r²SCAN+rVV10 run on Al5Sb3Te3 in Pmm2 finished: theoretical least direct gap with spin-orbit coupling = 1.15 eV
DFT-r2SCAN run on SFMO (Sr2FeMoO6) in Fm-3m finished: volume = 12.3 Å³ per atom [experimental value: Sr2FeMoO6 (I4/mmm): volume = 12.28 Å³/atom (diffraction)]
DFT-r2SCAN run on hexagonal dysprosium hydroxide finished: electronic permittivity = 3.15, refractive index = 1.78, birefringence = 0.055, reflectance below the gap = 0.078, electronic polarisability = 5.96 Å³ per formula unit, highest polar longitudinal frequency = 3803 cm-1
DFT-r2SCAN run on Sr3In5 in Cmcm finished: resistivity at 300 K (a) = 24 μΩ cm, resistivity at 300 K (b) = 86 μΩ cm, resistivity at 300 K (c) = 60 μΩ cm
DFT-r2SCAN run on CuIn2AsS2 in I-4m2, at 300 K finished: cubic forces at classical thermal displacements percent of harmonic = 21, four phonon percent of heat carrying phonons scattering = 19, tunnelling percent of conductivity = 1
r²SCAN+U run on MnGeTeO6 in P-31c finished: highest phonon frequency = 737 cm-1, mean phonon frequency = 406 cm-1, Debye temperature of the mean phonon frequency = 779 K, widest phonon gap = 28 cm-1, zero point energy = 75.5 meV/atom, isochoric specific heat at 298 K = 0.458 J/(g K)
r²SCAN with spin–orbit coupling run on AuOF in R-3 (remark: The holes are so heavy that they may hop rather than move in bands, which the calculation assumes) finished: undoped conductivity over relaxation time (900 K) = 9.4e-05 ×10¹⁸ per Ω m s
HSE06 with spin–orbit coupling run on LuCuS2 in P3m1, electrons finished: Seebeck coefficient at 300 K (doping 1e+18 per cm³) = -611 μV/K, Seebeck coefficient at 300 K (doping 1e+19 per cm³) = -414 μV/K, Seebeck coefficient at 300 K (doping 1e+20 per cm³) = -226 μV/K, Seebeck coefficient at 300 K (doping 1e+21 per cm³) = -87 μV/K